## Cd2STe [R3m]
Stillinger-Weber (force field) results
V/N: 29.1 Å³/atom

## B2 RuZr [Pm-3m]
r2SCAN+D3(BJ) results
V/N: 17.1 Å³/atom
measured: volume 17.21 Å³/atom (diffraction)

## vacancy-ordered double perovskite Cs2ZrBr6
HSE06 results
V/N: 38.5 Å³/atom

## FeNi7 [Fm-3m]
r2SCAN+rVV10 results
V/N: 10.6 Å³/atom

## NaGaSbH [P3m1]
PBEsol results
V/N: 21.1 Å³/atom

## Rb2Cd2SnTe4 (rubidium cadmium tin telluride) [C2/m]
PBEsol results
V/N: 35.2 Å³/atom

## Ba2LaRuO6 (barium lanthanum ruthenium oxide) [P-1]
r2SCAN results
remark: not the ground state
V/N: 15.7 Å³/atom
measured: volume 15.59 Å³/atom (diffraction)

## AgCuGa2O4 [P-6m2], -3.6% biaxial strain in the (0001) plane
LDA results
V/N: 10.5 Å³/atom

## Cu3AsSe3S [R3m], pressure: 1 GPa
r2SCAN results
V/N: 20.3 Å³/atom

## YAgSe2 (yttrium silver selenide) [Pmm2]
SevenNet-l3i5 (machine-learned potential) results
V/N: 24.0 Å³/atom

## La2Al2S (lanthanum aluminum sulfide) [R-3m]
PET-MAD-S 1.6 (machine-learned potential) results
V/N: 25.9 Å³/atom

## intermetallic NbAu5 [Cmmm], under uniaxial strain of -1.6% in the [001] direction
PBEsol results
V/N: 17.1 Å³/atom

## MnSb2 (manganese antimonide) [I4/mcm]
r2SCAN results
V/N: 22.0 Å³/atom

## ScOF [Pnma]
PBEsol results
V/N: 11.0 Å³/atom
measured: ScOF (P21/c): volume 11.46 Å³/atom (diffraction)

## calcium ferrite-type SrIn2O4
MACE-MPA-0 (machine-learned potential) results
V/N: 13.8 Å³/atom
measured: volume 13.10 Å³/atom (diffraction)

## Hf3S3Se2Te [R3]
PET-OMAD-S+D3(BJ) (machine-learned potential) results
V/N: 22.2 Å³/atom